Crystal  Space group  Functional  Remark  Calculated bandgap [eV]  experimental value
α-SnSe  Pnma  hybrid DFT (HSE06)  -  1.07  band gap = 0.9 eV (orthorhombic GeS type)
hexagonal GST-147  P-3m1  PBE0@PBE  doubtful: the step to a band edge, which was taken from another method's bands, may not hold here  0.74  GeSb4Te7 (amorphous): optical gap = 0.5 eV (film, optical transmission)